Calculated properties

According to HSE06, NaGeSb [No. 186] has a computed band gap of 0.39 eV.
According to HSE06, silver gallium disulfide [No. 166] has a computed Eg^dir of 0.913 eV. Experiment gives AgGaS2 (I-42d) a band gap of 2.7 eV (77 K, photoluminescence excitation).
At the PBEsol level, TiMn2Fe5 [No. 139] (at 2.5 GPa) (remark: doubtful) shows a net spin moment of 0.54 μB per atom.
At the PBEsol level, TaFeGa5 [P4/mmm] (-2.25% biaxial strain in the (001) plane) shows an energy difference ΔE with respect to the unstrained lattice of 9.527 meV/atom and an average in-plane normal stress (+ tensile, − compressive) of -4.663 GPa.
At the PBEsol level, NiCdF6 [No. 148] (+2% uniaxial strain along [0001]) shows an atomic volume of 12.3 Å³/atom.
At the PET-OMat-S (machine-learned potential) level, Ir3Pd [No. 59] shows an atomic volume of 14.7 Å³/atom.
According to EAM (force field), Ni2Fe [No. 10] (+1.8% shear strain between [010] and [001]) has an energy difference ΔE with respect to the unstrained lattice of 1.582 meV/atom and a τ of 2.692 GPa.
At the PET-OMat-S (machine-learned potential) level, Co2HfZr2S8 [No. 12] shows a formation energy per atom of -1.08 eV per atom.
According to AM05, HgMg4Se2Te3 [No. 160] has a computed Eg^dir of 0.986 eV.
According to PBEsol, Ni5GaP [No. 123] (-1.6% biaxial strain in the (100) plane) has an atomic volume of 11.0 Å³/atom.
According to PBEsol, HfZr2SiC4 [No. 156] has a formation energy per atom of -0.15 eV per atom.
At the r2SCAN+D3(BJ) level, C11H7N [No. 4] (+0.75% biaxial strain in the (001) plane) shows a directional harmonic mean hole mass ⟨1/mh*⟩⁻¹ of 2.865 m_e.
According to r2SCAN+D3(BJ), metallic silver [No. 225] (-1.5% biaxial strain in the (110) plane) has a computed band gap of 0.00 eV. In the lab, unstrained Ag (Fm-3m) shows a band gap of 0 eV (a metal, no gap).
According to PET-MAD-S 1.6 (machine-learned potential), Hf3Zr2TiAu6 [No. 35] (remark: without LO-TO splitting) has a maximum zone-center phonon frequency (no LO-TO splitting) of 228 1/cm.
According to LDA, Ti2NiSi2 [No. 127] (on the lattice of Ti2IrSi2) has an electronic density of states near the Fermi level (within about 0.2 eV) of 0.585 states/eV per atom.
At the PBEsol level, Ca5Ir3S12 [No. 189] (+0.8% uniaxial strain along [1-100]) shows an atomic volume of 19.5 Å³/atom.
At the HSE06 level, ZrCu2Si [P63/mmc] shows a computed band gap of 0.00 eV.
At the rMGGAC level, beta-dimolybdenum nitride (+3.6% shear strain between [110] and [001]) shows a computed band gap of 0.00 eV. In experiments on unstrained Mo2N (phase not stated), the band gap is 0 eV (a metal, no gap).
According to LDA, Au4NiCd [No. 123] has an atomic volume of 15.7 Å³/atom.
At the PBEsol level, CdLaPd2 [No. 166] shows a formation energy per atom of -0.64 eV per atom.
According to PET-MAD-S 1.6 (machine-learned potential), Ag2ZnSiO4 [No. 7] (+1.6% biaxial strain in the (001) plane) has an energy difference ΔE with respect to the unstrained lattice of 2.076 meV/atom and an average in-plane normal stress (+ tensile, − compressive) of 1.643 GPa.
At the HSE06 level, Ag2SbGaTe4 [C2] shows an a of 9.192 Å, a lattice parameter b of 12.94 Å, a length of lattice vector c of 6.501 Å, a mass density of 5.578 g/cc, a nearest-neighbor distance averaged over all atoms of 2.730 Å and a cell angle beta (conventional cell) of 135.0 deg.
At the PBEsol level, Cs3Na2Cl3IBr [No. 119] (on the lattice of Cs3Ag2Cl3IBr) shows an electron effective mass of 0.40 m_e.
According to LDA, C31H19N3 [No. 9] (at 3 GPa) has a directional harmonic mean hole mass ⟨1/mh*⟩⁻¹ of 2.383 m_e.